Calculated properties

HSE06 hybrid DFT predicts that orthorhombic Tb3NS3 in Pnma (remark: 4f levels left out) has a computed band gap of 2.17 eV.

r2SCAN meta-GGA predicts that Fe14InSi in P4/mmm has an energy of formation of 0.06 eV per atom.

r2SCAN meta-GGA predicts that orthorhombic Ba2InSbTe5 in Pnma has a shear modulus of 12 GPa and a Young's modulus of 31 GPa.

r2SCAN meta-GGA gives orthorhombic La2ZrS5 in Pnma a shear modulus of 40 GPa and a Young's modulus of 102 GPa.

r2SCAN meta-GGA gives tetragonal Ba3Y2F12 in P4/mbm a density of 5.09 g/cm³, an energy above competing phases of 30 meV/atom and a cohesive energy of 5.80 eV/atom.

r²SCAN+rVV10 gives tetragonal BiGa3Te2 in I4/mmm a bulk modulus of 56 GPa.

r2SCAN meta-GGA gives a neutral Fe-site vacancy in tetragonal Mn2Fe5Al in I4/mmm (Fe-rich) a defect formation energy of 1.52 eV.

r²SCAN+rVV10 predicts that BeCdSn2P4 in I-4 has a volume of 22.3 Å³ per atom.

r²SCAN+U gives tetragonal Ca4MnO5 in I4/m a bulk modulus of 123 GPa.

HSE06 hybrid DFT predicts that alpha-lithium metagallate in R-3m has a computed least direct gap of 6.12 eV. When LiGaO2 (Pna21) is measured, the optical gap is 5.6 eV (at an unstated temperature, on a sample made by ion exchange).

r2SCAN meta-GGA gives orthorhombic Sb3AsS6 in Pmc2_1 a net moment of 0.00 μB per atom.

r2SCAN meta-GGA predicts that MgCdZn2S4 in I-42m has a volume of 21.6 Å³ per atom.

r2SCAN meta-GGA gives the (001) surface of Li4Ge5O12 in P-1 a surface energy of 0.95 J/m².

r²SCAN+rVV10 predicts that orthorhombic ordered Mg0.5Zn0.5Te0.5Se0.5 in I2_12_12_1 has a density of 4.50 g/cm³, an energy above competing phases of 79 meV/atom and a cohesive energy of 3.10 eV/atom.

r2SCAN meta-GGA predicts that a rhombohedral Ca2AsI(0001) slab in R-3m has an ionization potential of 4.96 eV.

r²SCAN+rVV10 predicts that a rhombohedral Ge3As2Te6(0001) slab in R-3m has a semilocal electron affinity of 4.27 eV and a semilocal ionisation energy of 4.47 eV.

DD-r²SCANH with spin-orbit coupling gives orthorhombic Ba2Sc2O5 in Pbam a computed band gap of 5.06 eV.

HSE06 hybrid DFT predicts that rhombohedral SmBi3O6 in R3 (remark: 4f levels left out) has a computed band gap of 3.34 eV.

r²SCAN+rVV10 gives orthorhombic BaGa2Se2S2 in Cccm an elongation of the equilibrium shape of 1.7, a flatness of the equilibrium shape of 1.075, a share of the equilibrium shape on its main form of face of 49 %, a mean surface energy of the equilibrium shape of 0.46 J/m², a formation energy of a 5 nm particle of -1.225 eV per atom and a sphericity of the equilibrium shape of 0.88.

r2SCAN meta-GGA gives a tetragonal Zr3Si(210) slab in P4_2/n a work function of 3.61 eV.

GGA-PBEsol predicts that cubic Zr4Ni2N in Fd-3m has a bulk modulus of 162 GPa.

the RPA on formation and cohesion (on r²SCAN's orbitals) gives trigonal Sc4In2O9 in P-3c1 a cohesive energy by the RPA of 6.02 eV per atom.

r2SCAN meta-GGA gives a hexagonal YZnSn(10-13) slab in P6_3/mmc a surface energy of 1.16 J/m².

r2SCAN meta-GGA predicts that the (130) surface of AgPtAsS2 in Cmc21 has an adsorption energy of whole CH4 in r2SCAN of -0.10 eV.

r2SCAN meta-GGA gives cubic BaPtGe in P2_13 an elongation of the equilibrium shape of 1, a flatness of the equilibrium shape of 1, a mean surface energy of the equilibrium shape of 0.86 J/m², a formation energy of a 5 nm particle of -0.845 eV per atom and a sphericity of the equilibrium shape of 0.95.

r2SCAN meta-GGA predicts that rhombohedral Ca3Ta4O12F2 in R-3m has a computed band gap of 4.01 eV.

r2SCAN meta-GGA predicts that a tetragonal PrPd2As2(105) slab in I4/mmm has a surface energy of 0.83 J/m².

derived from HSE06, and from the study of self-trapping (r²SCAN, with the carrier's self-interaction removed), with any spin-orbit correction predicts that orthorhombic yttrium monoaluminate in Pnma has a computed band gap, with any spin-orbit shift, less the depth of the self-trapped hole's level of 5.80 eV.

HSE06 hybrid DFT gives tetragonal Ba2CoSi2O7 a computed least direct gap of 4.73 eV.

r2SCAN meta-GGA gives a hexagonal titanium digermanide(21-31) slab in P6_222 a surface energy of 1.44 J/m².

r2SCAN meta-GGA predicts that trigonal LiGdZn2Ge2 in P-3m1 has a bulk modulus of 74 GPa.

HSE06 hybrid DFT gives orthorhombic ordered SiSe0.75S0.25 in Pmn2_1 an energy of formation of 0.12 eV per atom.